First-principles data

rev-vdW-DF2 gives HgTeSe2 (C2/m, monoclinic) a V/N of 27.5 Å3/atom.

DFT (r2SCAN) predicts that AlGaRh2Ta2 (P-6m2, hexagonal) has a V/N of 15.1 Å3/atom.

MACE-MPA-0 (machine-learned potential) predicts that Nb4HfCN4 (R3m, rhombohedral) has a V/N of 11.3 Å3/atom.

DFT-PBEsol predicts that alpha-cristobalite-like carbon dioxide has a V/N of 7.6 Å3/atom. In the lab, CO2 (Pa-3) shows a volume of 14.82 Å³/atom (150 K, diffraction).

DFT-PBEsol gives BiIn2Ag6Sb (P-6m2, hexagonal) a V/N of 22.0 Å3/atom.

r2SCAN+rVV10 gives ZnAgCr4S8 (F-43m, cubic) a V/N of 18.0 Å3/atom.

PET-MAD-S 1.6 (machine-learned potential) predicts that sodium pyrosilicate (Na6Si2O7) (P2/c, monoclinic) has a V/N of 13.0 Å3/atom.

DFT (r2SCAN) predicts that Al3AgY4 (Pmm2, orthorhombic) has a V/N of 24.8 Å3/atom.

DFT (r2SCAN) gives CN (Pnnm, orthorhombic) (at 16 GPa) a V/N of 5.9 Å3/atom.

CHGNet 0.3.0 (machine-learned potential) gives SnAlPt2Ca (P4/nmm, tetragonal) (-2% uniaxial strain along [110]) a V/N of 20.6 Å3/atom.

hybrid DFT (HSE06) gives Bi2Ge2O7 (Fd-3m, cubic) (+1.2% uniaxial strain along [001]) a V/N of 11.9 Å3/atom.

DFT (r2SCAN) predicts that Mg3Sr2BaO6 (C2, monoclinic) has a V/N of 15.8 Å3/atom.

MACE-MPA-0 (machine-learned potential) predicts that LiPrS2 (R-3m) has a V/N of 22.6 Å3/atom.

r2SCAN+D3(BJ) gives Hf2S2SeTe (Cm, monoclinic) (at 1 GPa) a V/N of 24.6 Å3/atom.

hybrid DFT (HSE06) predicts that WC-type ZrSe has a V/N of 19.7 Å3/atom.

DFT-PBEsol gives BiAgSr2 (P4/mmm, tetragonal) (started as P4/mmm (form 2)) a V/N of 31.1 Å3/atom.